Calculated properties

HgNa2GeO4 (space group I-4) by r²SCAN => hydrostatic piezoelectric coefficient 0.0 pC/N, largest piezoelectric shear coefficient 41.4 pC/N, largest coupling of a shear thickness vibration 22.8 %
Ca3La3B5O15 (space group P6_3mc) by r²SCAN => volume 11.8 Å³/atom; vs observed: volume = 11.81 Å³/atom (diffraction)